Computed values

compound; symmetry; system; experiment; theory; result
hexagonal potassium sodium sulfide K5NaS3; P-62m; on the lattice of K5NaSe3; -; vdW-DF2; computed direct band gap 0.887 eV
Zn2SeTe; R3m; -; ZnSe0.5Te0.5 (alloy, F-43m): band gap 2.3 eV; PBEsol; computed direct band gap 0.414 eV
monoclinic manganese platinum oxide Mn4PtO5; P2/m; -; -; PBE+U; largest local magnetic moment (spin contribution) 4.550 μB
Li3Ag; Fm-3m; +0.8% biaxial strain in the (001) plane; -; PBEsol; "D_calc 3.300 g/cc; mean nearest-neighbour distance 2.760 Å; shortest Ag–neighbor distance in the first coordination shell 2.760 Å; distance from silver to the furthest atom in its first coordination sphere 2.760 Å; εzz (z normal to the (001) plane) -1.269 %"
orthorhombic tin titanium tantalum oxide Sn2TiTaO6; Pmm2; -; -; LDA; volume 12.4 Å³ per atom
monoclinic O6Se2Ti; P2_1/c; +3% biaxial strain in the (100) plane; -; SevenNet-0 (machine-learned potential); softest optical mode frequency at q = 0 (negative if unstable) 32.04 cm⁻¹
cubic perovskite lead metastannate; Pm-3m; -; PbSnO3 (Fd-3m): band gap 2.8 eV (powder, UV-vis diffuse reflectance); r2SCAN+SOC; computed direct band gap 3.216 eV
monoclinic yttrium lutetium aluminum oxide YLuAl2O6; P2_1/c; -; -; PBEsol; volume 11.9 Å³ per atom